First-principles data

We ran PBEsol on Zr3Ti4N7 (space group #12) (-0.8% uniaxial deformation along [001]) and found that its longest N bond length in the first coordination shell is 2.273 Å and its mean transverse normal strain is 0.178 %.

When Al2O3 (space group R3m) is calculated with LDA, the wavenumber of the lowest-lying optical phonon at the Brillouin zone centre (negative if imaginary) is 232.3 cm⁻¹.

When cubic PbHfO3 (space group Pm-3m) (at 4 GPa, started as Pm-3m) is calculated with PBEsol0, the computed energy gap is 4.13 eV. Measurements on PbHfO3 (perovskite, Pbam) at ambient pressure find a band gap of 3.4 eV (optical measurement).

We ran PBEsol on C (space group #227) ((001)-plane biaxial strain: -2%) and found that its CBM effective mass is 0.39 m₀. Measurements on unstrained C (diamond, Fd-3m) find an electron mass of 0.386 m_e (single crystal, conductivity, time-resolved cyclotron resonance).

We ran PBEsol on HfCrFe2 (space group #123) (-2.4% uniaxial deformation along [001]) and found that its lattice parameter a is 2.823 Å, its cell length c is 6.309 Å, its mass per unit volume is 11.30 g/cm^3, its average nearest-neighbor distance ⟨dNN⟩ is 2.463 Å, its shortest center-to-vertex distance in the Hf coordination polyhedron is 2.738 Å and its longest Hf bond length in the first coordination shell is 2.823 Å.

When Ba2CaWS6 (space group #87) is calculated with PBEsol, the atomic volume is 24.2 Å³ per atom.

We ran rigid-ion Morse (force field) on GeSi2O6 (space group #21) ((010)-plane biaxial strain: +1.6%) and found that its atomic volume is 15.1 Å³ per atom.

When Cs3BrI2 (space group P4/mmm) (+1% biaxial strain in the (001) plane) is calculated with PBEsol, the atomic volume is 44.0 Å³ per atom.

We ran SevenNet-l3i5 (machine-learned potential) on HfWN2 (space group #187) (remark: doubtful: it relaxed to a cell whose proportions differ from the given one's by over 8%) and found that its formation enthalpy is -0.86 eV per atom.

We ran PBEsol on CuAu-ordered AgInSe2 ((110)-plane biaxial strain: +1.5%) (remark: without LO-TO splitting) and found that its highest Γ-point phonon frequency is 205 cm⁻¹. As measured, unstrained AgInSe2 (I-42d) has a highest zone-centre phonon of 219 cm⁻¹ (single crystal, polarised far-infrared reflectivity at room temperature).

We ran HSE06@PBE on Mg3S2Se (space group #164) ((11-20)-plane biaxial strain: -1%) and found that its computed minimum direct band gap is 4.185 eV.

When ordered LaGa0.5In0.5O3 (space group #148) is calculated with PBE, the computed minimum direct band gap is 3.728 eV.

We ran PBEsol on Ba3SrTa2O9 (space group #164) and found that its lattice parameter a is 5.943 Å, its cell length c is 7.575 Å, its mass per unit volume is 7.207 g/cm^3 and its average nearest-neighbor distance ⟨dNN⟩ is 2.180 Å. Experiment gives Ba3SrTa2O9 (P-3m1) a = 5.95, c = 7.47 Å (powder).

When ordered CdSe0.4Te0.6 (space group #119) (at 4 GPa) is calculated with PBE, the volume change is -8.075 %.

When fluorite-type CoSi2 is calculated with revPBE, the atomic volume is 13.1 Å³ per atom. Experimentally, it has a volume of 12.87 Å³/atom (diffraction).

We ran PBEsol on an ultrathin sheet of ordered Sn0.5Ge0.5Sb2Te4 and found that its valence band maximum below the vacuum level is 4.82 eV.

When ilmenite MgTiO3 is calculated with SevenNet-0 (machine-learned potential), the atomic volume is 10.5 Å³ per atom. When it is measured, the volume is 10.25 Å³/atom (diffraction).

When Ga6AlP3As4 (space group #160) is calculated with PET-OMat-S (machine-learned potential), the atomic volume is 22.5 Å³ per atom.

We ran LDA+U on SnSrHfTiO6 (space group #25) and found that its reciprocal of the direction-averaged inverse hole effective mass is 0.548 m₀.

We ran LDA on Ta2WGe6 (space group #21) and found that its formation enthalpy is -0.21 eV per atom.

When ordered Cd0.25Hg0.25Zn0.5S (space group #156) is calculated with PBE, the atomic volume is 23.2 Å³ per atom.

When W3ReSe8 (space group #187) (at 1.5 GPa) is calculated with PBE+D3(BJ), the atomic volume is 19.2 Å³ per atom.

We ran optB88-vdW on ordered TiSi0.5Ge0.5 (space group #187) ((0001)-plane biaxial strain: -1.6%) and found that its wavenumber of the lowest-lying optical phonon at the Brillouin zone centre (negative if imaginary) is 174.8 cm⁻¹.

We ran HSE06@PBE on Na3AsS4 (space group #217) and found that its computed minimum direct band gap is 2.695 eV.